DFT results

AlGa₂N₃ (space group No. 8) (-1.5% biaxial strain in the (100) plane) was studied in DFT (PBE), where its computed minimum direct energy gap equals 2.455 eV. Measurements on AlGa2N3 (alloy, P63mc) find a band gap of 4.09 eV (film, photoluminescence peak).

Within SevenNet-l3i5+D3(BJ) (machine-learned potential), In₄SSeTe₂ (space group No. 156) is found to have a Hill shear modulus of 9.61 GPa, a Young's modulus (Voigt–Reuss–Hill average) of 25.57 GPa, an elastic tensor component C11 of 48.04 GPa, an elastic tensor component C12 of 23.42 GPa, an elastic tensor component C13 of 14.76 GPa and an elastic tensor component C33 of 31.98 GPa.

AgCo (space group No. 187) (on the lattice of RhCo) was studied in DFT (PBE), where its magnetic moment per atom equals 0.81 Bohr magnetons per atom.

Within TPSS, Ge₂Si₄W₃ (space group No. 42) (-0.8% biaxial strain in the (010) plane) is found to have a computed bandgap of 0.00 eV.

Br₆Cs₂InSc (space group No. 225) was studied in DFT (r2SCAN), where its bulk modulus B equals 18 GPa.

CoGe₂NiPd₂ (space group No. 187) was studied in revPBE, where its computed bandgap equals 0.00 eV.

Within DFT (PBE), Ge₂NbSi₂Ti (space group No. 5) is found to have an electronic DOS in a window of about ±0.2 eV centered on the Fermi energy of 0.274 states/eV per atom.

TiMoGeSi3 (space group Amm2) was studied in PET-OMat-S (machine-learned potential) (remark: without LO-TO splitting), where its maximum zone-center phonon frequency (no LO-TO splitting) equals 340 1/cm.

andalusite (Al₂O₅Si) (-1.5% biaxial strain in the (001) plane) was studied in rigid-ion Morse (force field), where its average volume per atom equals 10.3 Å3/atom. Measurements on unstrained Al2O5Si (Pnnm) find a volume of 10.70 Å³/atom (298 K, diffraction).

HfO₆Pb₂Zr (space group No. 99) (+1.6% biaxial strain in the (110) plane) was studied in DFT (r2SCAN), where its average volume per atom equals 14.7 Å3/atom.

Within HSE06@PBE, AsO₄P (space group No. 62) (-2% biaxial strain in the (100) plane) is found to have a computed bandgap of 6.53 eV.

Within MS2, SnGeO4 (space group Cmmm) is found to have a computed bandgap of 1.35 eV.